{"compound": "K3GdSc2O6", "space_group": "C2/m", "system": "(001) surface", "method": "DFT (r2SCAN)", "specific surface energy [J/m²]": 0.77}
{"compound": "(103) T′-Nd2CuO4 surface", "space_group": "I4/mmm, no. 139", "system": "on: anion", "method": "DFT (r2SCAN)", "anion-site hydrogen adsorption energy ΔE_ads [eV]": -1.79}
{"compound": "trigonal Hf3TaSn2B6", "space_group": "P3m1, no. 156", "method": "DFT (r2SCAN)", "modulus of elasticity in shear [GPa]": 129, "Young's modulus [GPa]": 310}
{"compound": "Ba6Sr4V6O25", "space_group": "P3", "system": "(0001) surface", "method": "DFT (r2SCAN)", "remark": "may be polar", "specific surface energy [J/m²]": 0.54}
{"compound": "Cs2NaTaTe4", "space_group": "P-1", "method": "r²SCAN+rVV10", "ΔH_f [eV atom⁻¹]": -0.93}
{"compound": "ScHf3C4", "space_group": "C2/m", "method": "DFT (r2SCAN)", "mass density [g/cm³]": 10.41, "cohesive energy per atom [eV atom⁻¹]": 7.62, "DOS(E_F) [per eV per atom]": 0.277}
{"compound": "monoclinic Li6TaSb17O48", "space_group": "C2, no. 5", "method": "hybrid DFT (HSE06)", "calculated energy band gap [eV]": 2.53}
{"compound": "hexagonal BaBe3O4", "space_group": "P-62c, no. 190", "method": "hybrid DFT (HSE06)", "calculated minimum direct band gap [eV]": 5.97}
{"compound": "cubic Zr6Pd16Zn7", "space_group": "Fm-3m, no. 225", "method": "DFT (r2SCAN)", "ΔH_f [eV atom⁻¹]": -0.65}
{"compound": "InGa5O8F2", "space_group": "C2/m", "method": "G0W0@r²SCAN", "calculated E_g^QP (G₀W₀) [eV]": 4.43}
{"compound": "tetragonal TiTaFe4Al2", "space_group": "P4/mmm, no. 123", "method": "DFT (r2SCAN)", "bulk modulus [GPa]": 218}
{"compound": "triclinic NiGaF7", "space_group": "P-1, no. 2", "method": "r²SCAN+rVV10", "modulus of elasticity in shear [GPa]": 31, "Young's modulus [GPa]": 75}
{"compound": "TiTa3Si2", "space_group": "Cmmm", "method": "DFT (PBEsol)", "mean atomic volume [Å3/atom]": 15.7}
{"compound": "rhombohedral LaBO3", "space_group": "R-3c, no. 167", "system": "atoms: as cut", "method": "G0W0@r²SCAN", "calculated E_g^QP (G₀W₀) [eV]": 7.16}
{"compound": "orthorhombic SrPdO3", "space_group": "Cmcm, no. 63", "method": "hybrid DFT (HSE06)", "calculated minimum direct band gap [eV]": 2.11, "calculated band gap in the presence of spin-orbit coupling [eV]": 2.12}
{"compound": "3C-GaP", "method": "hybrid DFT (HSE06)", "calculated minimum direct band gap [eV]": 2.87, "measured": "smallest direct gap = 2.78 eV (E0 end point of the alloy series)"}